DFT results

MoReS4 [R3m] (at 1.5 GPa) was studied in r²SCAN+D3(BJ), where its a-axis length equals 3.201 angstrom, its lattice parameter c equals 35.31 angstrom, its density ρ equals 6.523 g/cm³, its mean nearest-neighbour (NN) spacing equals 2.390 angstrom, its shortest S nearest-neighbour distance equals 2.373 angstrom and its longest S bond length in the first coordination shell equals 2.406 angstrom. TaNbSi2 [R-3m] was studied in DFT (r2SCAN), where its a-axis length equals 3.632 angstrom, its lattice parameter c equals 17.77 angstrom, its density ρ equals 8.102 g/cm³, its mean nearest-neighbour (NN) spacing equals 2.565 angstrom, its shortest Si nearest-neighbour distance equals 2.563 angstrom and its longest Si bond length in the first coordination shell equals 2.570 angstrom. Experimentally, Fe3Ge (Pm-3m) has a = 3.66 Å (cubic L1_2 (ε1)). Within DFT (PBE), L12 Fe3Ge is found to have an a-axis length of 3.637 angstrom, a density ρ of 8.287 g/cm³ and a mean nearest-neighbour (NN) spacing of 2.572 angstrom. Co3NiSi4 [No. 146] (under an applied pressure of 1.5 GPa) was studied in DFT (PBEsol), where its a-axis length equals 6.202 angstrom, its lattice parameter c equals 7.633 angstrom, its density ρ equals 6.814 g/cm³, its mean nearest-neighbour (NN) spacing equals 2.302 angstrom, its shortest Ni nearest-neighbour distance equals 2.324 angstrom and its longest Ni bond length in the first coordination shell equals 2.703 angstrom. Experimentally, WS2 (2H, P63/mmc) at ambient pressure has a = 3.153, c = 12.323 Å (X-ray diffraction). Experimentally, WS2 (C7, P63/mmc) at ambient pressure has a density of 7.5 g/cm³. tungstenite (tungsten(IV) sulfide) [No. 194] (under an applied pressure of 0.5 GPa) was studied in rev-vdW-DF2, where its a-axis length equals 3.166 angstrom, its lattice parameter c equals 12.29 angstrom, its density ρ equals 7.717 g/cm³ and its mean nearest-neighbour (NN) spacing equals 2.415 angstrom. Fe2Ni3Pt3 [No. 99] (under biaxial strain of -2% in the (001) plane) was studied in DFT (PBEsol), where its a-axis length equals 3.671 angstrom, its lattice parameter c equals 7.351 angstrom, its density ρ equals 14.64 g/cm³, its mean nearest-neighbour (NN) spacing equals 2.518 angstrom, its shortest Ni nearest-neighbour distance equals 2.455 angstrom and its longest Ni bond length in the first coordination shell equals 2.612 angstrom. Mo4S4SeTe3 [P3m1] (+1% biaxial strain in the (0001) plane) was studied in rev-vdW-DF2, where its a-axis length equals 3.353 angstrom, its lattice parameter c equals 26.03 angstrom, its density ρ equals 6.379 g/cm³, its mean nearest-neighbour (NN) spacing equals 2.518 angstrom, its shortest S nearest-neighbour distance equals 2.432 angstrom and its longest S bond length in the first coordination shell equals 2.445 angstrom. C2SiTa [No. 156] (uniaxially strained by +0.75% along [0001]) was studied in DFT (PBE), where its a-axis length equals 3.212 angstrom, its lattice parameter c equals 16.78 angstrom, its density ρ equals 7.744 g/cm³, its mean nearest-neighbour (NN) spacing equals 1.972 angstrom, its shortest Si nearest-neighbour distance equals 1.925 angstrom and its longest Si bond length in the first coordination shell equals 1.983 angstrom. Experimentally, Se (P3121) has a = 4.36, c = 4.95 Å (gray, 298 K). trigonal elemental selenium was studied in r²SCAN+D3(BJ) (remark: doubtful), where its a-axis length equals 4.317 angstrom. As measured, Rh3V (Pm-3m) has a = 3.784 Å (γ′, Cu3Au type). Within DFT (PBEsol), L12 Rh3V is found to have an a-axis length of 3.755 angstrom, a density ρ of 11.28 g/cm³ and a mean nearest-neighbour (NN) spacing of 2.655 angstrom. As measured, FeNi (tetrataenite, P4/mmm) has a density of 8.28 g/cm³. FeNi [No. 59] was studied in DFT (PBEsol), where its a-axis length equals 2.503 angstrom, its cell parameter along the b axis equals 3.407 angstrom, its lattice parameter c equals 5.074 angstrom, its density ρ equals 8.791 g/cm³ and its mean nearest-neighbour (NN) spacing equals 2.435 angstrom. Within DFT (PBE), an isolated sheet of As2S2Se is found to have an a-axis length of 4.649 angstrom, a cell parameter along the b axis of 12.33 angstrom, a mean nearest-neighbour (NN) spacing of 2.318 angstrom and a thickness d from the bottommost to the topmost atom of 2.965 angstrom. Within PBE+D3(BJ), PtSe4V [No. 12] is found to have an a-axis length of 12.38 angstrom, a cell parameter along the b axis of 3.555 angstrom, a lattice parameter c of 6.299 angstrom, a density ρ of 7.792 g/cm³, a mean nearest-neighbour (NN) spacing of 2.509 angstrom and an angle between the a and c axes of the conventional cell of 120.2 °. BaNbO6SrTi [No. 99] (under biaxial strain of -2.4% in the (001) plane) was studied in DFT (PBEsol), where its a-axis length equals 3.905 angstrom, its lattice parameter c equals 8.110 angstrom, its density ρ equals 6.199 g/cm³, its mean nearest-neighbour (NN) spacing equals 2.120 angstrom, its shortest O nearest-neighbour distance equals 1.953 angstrom and its longest O bond length in the first coordination shell equals 2.069 angstrom. C4Nb3Ta [No. 187] was studied in DFT (PBE), where its a-axis length equals 3.703 angstrom, its lattice parameter c equals 8.870 angstrom, its density ρ equals 8.003 g/cm³ and its mean nearest-neighbour (NN) spacing equals 2.138 angstrom. Within DFT (PBEsol), TiCoNiSi6 [P3m1] (-1% uniaxial strain along [1-100]) is found to have an a-axis length of 3.639 angstrom, a lattice parameter c of 10.76 angstrom, a density ρ of 4.461 g/cm³, a mean nearest-neighbour (NN) spacing of 2.314 angstrom, a shortest Ti nearest-neighbour distance of 2.580 angstrom and a longest Ti bond length in the first coordination shell of 2.833 angstrom. Experiment gives unstrained BaZrO3 (Pm-3m) a = 4.19 Å. Experiment gives unstrained BaZrO3 (cubic, Pm-3m) a density of 6.26 g/cm³ (theoretical (X-ray) density). Within DFT (PBE), cubic BaZrO3 [Pm-3m] (-1% uniaxial strain along [111]) is found to have an a-axis length of 4.229 angstrom, a density ρ of 6.071 g/cm³, a mean nearest-neighbour (NN) spacing of 2.287 angstrom, a shortest Ba nearest-neighbour distance of 2.978 angstrom, a longest Ba bond length in the first coordination shell of 3.003 angstrom and an average transverse strain of 0.263 %. Ge2InScTe5 [No. 156] was studied in rev-vdW-DF2, where its a-axis length equals 4.210 angstrom, its lattice parameter c equals 16.99 angstrom, its density ρ equals 6.003 g/cm³ and its mean nearest-neighbour (NN) spacing equals 2.914 angstrom. Cu2CdSnO4 [P-3m1] (at 4 GPa) was studied in DFT (PBEsol), where its a-axis length equals 3.346 angstrom, its lattice parameter c equals 11.50 angstrom, its density ρ equals 6.291 g/cm³, its mean nearest-neighbour (NN) spacing equals 1.887 angstrom, its shortest O nearest-neighbour distance equals 1.744 angstrom and its longest O bond length in the first coordination shell equals 1.844 angstrom. Mn7OsRu8Sn8 [No. 139] was studied in DFT (PBE), where its a-axis length equals 8.480 angstrom and its lattice parameter c equals 12.03 angstrom. TiNbVN3 [P3m1] was studied in DFT (PBE), where its a-axis length equals 2.875 angstrom, its lattice parameter c equals 8.223 angstrom, its density ρ equals 6.593 g/cm³, its mean nearest-neighbour (NN) spacing equals 2.133 angstrom, its shortest Ti nearest-neighbour distance equals 2.157 angstrom and its longest Ti bond length in the first coordination shell equals 2.159 angstrom. As measured, unstrained AlC2Ta3 (P63/mmc) has a = 3.1, c = 19.2 Å (293 K, diffraction) and a density of 12.2 g/cm³ (theoretical density from lattice parameters). Within DFT (PBE), AlC2Ta3 MAX phase (under biaxial strain of +1% in the (0001) plane) is found to have an a-axis length of 3.132 angstrom, a lattice parameter c of 19.14 angstrom, a density ρ of 12.13 g/cm³, a mean nearest-neighbour (NN) spacing of 2.317 angstrom, a shortest Ta nearest-neighbour distance of 2.201 angstrom and a longest Ta bond length in the first coordination shell of 2.233 angstrom. Cr2MnO6Sb [No. 146] was studied in PBE+U, where its a-axis length equals 5.297 angstrom and its lattice parameter c equals 14.33 angstrom. CoFeInO4 [No. 74] was studied in PBE+U, where its a-axis length equals 6.126 angstrom, its cell parameter along the b axis equals 6.291 angstrom and its lattice parameter c equals 8.815 angstrom. Within DFT (LDA), AlInN5Sc3 [No. 160] (under biaxial strain of +1.2% in the (0001) plane) is found to have an a-axis length of 3.158 angstrom, a lattice parameter c of 37.49 angstrom, a density ρ of 5.335 g/cm³, a mean nearest-neighbour (NN) spacing of 2.192 angstrom, a shortest N nearest-neighbour distance of 2.134 angstrom and a longest N bond length in the first coordination shell of 2.277 angstrom. As measured, unstrained Ni3Si (cubic, Pm-3m) has a density of 7.87 g/cm³ (calculated from X-ray lattice constants). As measured, unstrained Ni3Si (L1_2, Pm-3m) has a = 3.5 Å. Ni3Si (trinickel silicide) [No. 221] (under biaxial strain of +3.6% in the (111) plane) was studied in DFT (PBEsol), where its a-axis length equals 3.519 angstrom, its density ρ equals 7.796 g/cm³, its mean nearest-neighbour (NN) spacing equals 2.441 angstrom, its shortest Ni nearest-neighbour distance equals 2.441 angstrom, its longest Ni bond length in the first coordination shell equals 2.535 angstrom and its (111) out-of-plane strain equals -2.258 %. Within DFT (PBE), PdNi7Si8 [Pm] (+1% biaxial strain in the (010) plane) is found to have an a-axis length of 5.754 angstrom, a cell parameter along the b axis of 3.299 angstrom, a lattice parameter c of 10.64 angstrom, a density ρ of 6.099 g/cm³, a mean nearest-neighbour (NN) spacing of 2.309 angstrom and a shortest Si nearest-neighbour distance of 2.261 angstrom. Within DFT (PBEsol), N5Nb2TaTi2 [No. 12] is found to have an a-axis length of 10.13 angstrom, a cell parameter along the b axis of 3.037 angstrom, a lattice parameter c of 7.523 angstrom, a density ρ of 8.805 g/cm³, a mean nearest-neighbour (NN) spacing of 2.126 angstrom and an angle between the a and c axes of the conventional cell of 119.7 °. Measurements on unstrained CoIn3 (P42/mnm) find a = 6.829, c = 7.094 Å (diffraction). CoIn3 [No. 136] (under biaxial strain of -1.5% in the (001) plane) was studied in DFT (PBEsol), where its a-axis length equals 6.668 angstrom, its lattice parameter c equals 7.111 angstrom, its density ρ equals 8.474 g/cm³, its mean nearest-neighbour (NN) spacing equals 2.565 angstrom, its shortest Co nearest-neighbour distance equals 2.542 angstrom and its longest Co bond length in the first coordination shell equals 2.813 angstrom. Mo3Te8W [No. 44] was studied in rVV10, where its a-axis length equals 3.599 angstrom, its cell parameter along the b axis equals 28.45 angstrom, its lattice parameter c equals 6.233 angstrom, its density ρ equals 7.765 g/cm³, its mean nearest-neighbour (NN) spacing equals 2.766 angstrom and its shortest W nearest-neighbour distance equals 2.765 angstrom. HfO6Pb2Ti [No. 123] (under an applied pressure of 15 GPa) was studied in DFT (PBEsol), where its a-axis length equals 3.941 angstrom, its lattice parameter c equals 7.805 angstrom, its density ρ equals 10.09 g/cm³, its mean nearest-neighbour (NN) spacing equals 2.091 angstrom, its shortest O nearest-neighbour distance equals 1.873 angstrom and its longest O bond length in the first coordination shell equals 2.029 angstrom. As measured, SrRuO3 (Pnma) has a = 5.568, b = 7.845, c = 5.532 Å (diffraction, on the paper's own axes). As measured, unstrained SrRuO3 (orthorhombic, Pnma) has a density of 6.484 g/cm³. SrRuO3 [Pnma] (-1.2% biaxial strain in the (100) plane) was studied in DFT (r2SCAN), where its a-axis length equals 5.613 angstrom, its cell parameter along the b axis equals 7.756 angstrom, its lattice parameter c equals 5.500 angstrom, its density ρ equals 6.565 g/cm³, its mean nearest-neighbour (NN) spacing equals 2.079 angstrom and its shortest Ru nearest-neighbour distance equals 1.962 angstrom.